Computed values

According to AM05, KPb₂Cl₅ (potassium lead chloride) (P2₁/c) (remark: it relaxed far from the starting structure) has a C33 of 35.2 GPa, a C44 of 10.8 GPa and a C66 of 11.4 GPa. According to SCAN, rock-salt NaBr (Fm-3m) has an a-axis lattice constant of 5.910 Å. Experimentally, it has a = 5.95 Å (rock salt, X-ray diffraction). According to vdW-DF3-opt2, Li2CdGeS4 (Pmn21) has an a-axis lattice constant of 7.767 Å, a cell length b of 6.800 Å and a lattice parameter c of 6.395 Å. Experimentally, Li2CdGeS4 (Pmn21) has a = 7.737, b = 6.85, c = 6.369 Å (single crystal, 295 K, single-crystal X-ray diffraction, on the paper's own axes). At the RPBE level, rock-salt niobium carbide shows a C33 of 634 GPa, a C44 of 167 GPa and a C66 of 167 GPa. In experiments on NbC (Fm-3m), the C44 is 150 GPa (rock salt, single crystal). According to r2SCAN, In₄P₆S₁₈ (P2₁/c) has an a-axis lattice constant of 7.095 Å, a cell length b of 10.601 Å, a lattice parameter c of 18.382 Å and a lattice parameter β of 106.76 deg. At the r2SCAN level, CsCl-type rhodium aluminide shows an atomic volume of 13.2 A^3/atom. According to HSE06+D3, tetragonal thallium indium diselenide has a C33 of 89.9 GPa, a C44 of 16.4 GPa and a C66 of 15.3 GPa. When TlInSe2 (I4/mcm) is measured, the C33 is 83.54 GPa (single crystal, ultrasonic pulse-echo overlap), the C44 is 11.88 GPa (single crystal, ultrasonic pulse-echo overlap) and the C66 is 11.24 GPa (single crystal, ultrasonic pulse-echo overlap). According to r2SCAN, Ba3V2O8 (R-3m) has a formation enthalpy of -3.15 eV/atom.